Calculated properties

Calculations on LaTiOsO6 (space group P312) with r²SCAN yield a maximum local magnetic moment of 1.38 μ_B, a magnetisation μ_0M of 0.00 T and an energy of the lowest non-ferromagnetic order relative to the ferromagnetic state of -7 meV per magnetic atom. Calculations on Zn(OH)2 (zinc dihydroxide) (space group #8) with HSE06 yield a calculated smallest direct band-gap energy E_g,dir of 4.71 eV. Calculations on Zr5Cr5P5H3 (space group #59) with r²SCAN yield a cell volume per atom of 13.3 Å³ per atom. Calculations on Rb2SeCl6 (space group Fm-3m) with r2SCAN+rVV10 yield a density of 3.15 g/cm^3, a ΔE vs. competing phases of -103 meV atom⁻¹ and a cohesive energy (E_coh) of 2.77 eV atom⁻¹. Experiment gives it a density of 3.07 g/cm³ (cubic I1_1). Calculations on dolomite calcium magnesium dicarbonate with PBE yield a total magnetic moment per atom of 0.00 μ_B/atom. Calculations on LaCo5H3 (space group #38) with r²SCAN yield a density of 7.46 g/cm^3, a ΔE vs. competing phases of 258 meV atom⁻¹, a cohesive energy (E_coh) of 3.89 eV atom⁻¹ and a DOS at the Fermi level of 0.51 per eV per atom. Calculations on CrB3P5 (space group #156) (compare: mixture) with LDA against the same mixture yield a LDA energy relative to the mixture of competing phases of 37 meV atom⁻¹. With r²SCAN, we obtain for Zn3MnS4 (space group #121) a cell volume per atom of 20.1 Å³ per atom. With r²SCAN, we obtain for Cs2CN2 (space group P-3m1) (no spin) a ΔE_f of -0.45 eV atom⁻¹. Calculations on Pb(OH)4 (space group #7) with r2SCAN+rVV10 yield a calculated E_gap of 2.05 eV. With PBEsol, at 300 K with vibrations, we obtain for BaAg2GeS4 (space group #121) a PBEsol volume at 300 K including vibrational effects of 23.04 Å³ per atom. In experiments on BaAg2GeS4 (I-42m), the volume is 23.36 Å³/atom (diffraction). Calculations on MgV2B6 (space group P6/mmm) with r²SCAN yield a cell volume per atom of 8.2 Å³ per atom. Calculations on CsTiBO4 (space group F-43m) with HSE06 yield a calculated smallest direct band-gap energy E_g,dir of 5.88 eV, a density of 3.89 g/cm^3 and a ΔE vs. competing phases of 30 meV atom⁻¹. Calculations on NiZr3S6 (space group #148) with r²SCAN yield a maximum local magnetic moment of 0.84 μ_B, a magnetisation μ_0M of 0.00 T, a Fermi-level spin polarization magnitude of 0.0 % and an energy of the lowest non-ferromagnetic order relative to the ferromagnetic state of -13 meV per magnetic atom. Calculations on FeTiO3(OH) (space group Pc) with r2SCAN+U yield a shear modulus of 98 GPa and a Young's modulus of 248 GPa. With HSE06, we obtain for La2NBr3 (space group #72) a calculated smallest direct band-gap energy E_g,dir of 4.16 eV. With PBE, we obtain for Ni2Ga3Sb2 (space group #166) a total magnetic moment per atom of 0.00 μ_B/atom. With r²SCAN, we obtain for Li2Ag7Al3 (space group #139) a total magnetic moment per atom of 0.00 μ_B/atom. Calculations on Ba3(AsO4)2 (tribarium diarsenate) (space group #166) with DD-r2SCANH with spin-orbit coupling yield a calculated E_gap of 7.99 eV. Calculations on Cs2NaSb (space group #194) with BEEF-vdW yield a density of 3.45 g/cm^3. Calculations on NaHg3O3Cl (space group #148) with r2SCAN+rVV10 yield a density of 7.85 g/cm^3 and a cohesive energy (E_coh) of 2.42 eV atom⁻¹. Calculations on ScWC2 (space group #194) with r²SCAN yield a lowest optical phonon frequency ω_opt(Γ) of 75 1/cm and a maximum zone-center phonon frequency without the nonanalytic correction of 716 1/cm. Calculations on RbScS2 (space group R-3m) with HSE06 yield a ΔE_f of -1.91 eV atom⁻¹. With r²SCAN, we obtain for AgZnF5 (space group #2) a density of 4.65 g/cm^3 and a cohesive energy (E_coh) of 3.02 eV atom⁻¹. With r²SCAN, we obtain for ThCo2 (space group #191) a density of 10.37 g/cm^3, a ΔE vs. competing phases of 41 meV atom⁻¹, a cohesive energy (E_coh) of 5.21 eV atom⁻¹ and a DOS at the Fermi level of 0.98 per eV per atom. With r²SCAN, we obtain for CsNa5P2 (space group P3m1) a calculated smallest direct band-gap energy E_g,dir of 0.38 eV. With r²SCAN, we obtain for KCo4O8 (space group R3m) (remark: the magnetic order is undecided) a maximum local magnetic moment of 0.90 μ_B, a magnetisation μ_0M of 0.07 T, a Fermi-level spin polarization magnitude of 100 % and an energy of the lowest non-ferromagnetic order relative to the ferromagnetic state of -14 meV per magnetic atom. With r²SCAN, we obtain for Heusler MgPd2In a dissimilarity of the filled palladium d states to those of copper of 0.18 eV. With HSE06, we obtain for Na3P11 (space group #60) a cell volume per atom of 23.5 Å³ per atom. Experiment gives it a volume of 22.77 Å³/atom (diffraction). With r²SCAN, we obtain for Ni5Ga4 (space group #162) a total magnetic moment per atom of 0.00 μ_B/atom. Calculations on SrSn2P2 (space group #194) with r²SCAN yield a density of 4.06 g/cm^3, a ΔE vs. competing phases of 48 meV atom⁻¹ and a cohesive energy (E_coh) of 3.57 eV atom⁻¹. Calculations on Mn5CrO8 (space group #12) with r2SCAN+U (remark: the magnetic order is undecided) yield a maximum local magnetic moment of 4.00 μ_B, a magnetisation μ_0M of 0.00 T and an energy of the lowest non-ferromagnetic order relative to the ferromagnetic state of -31 meV per magnetic atom.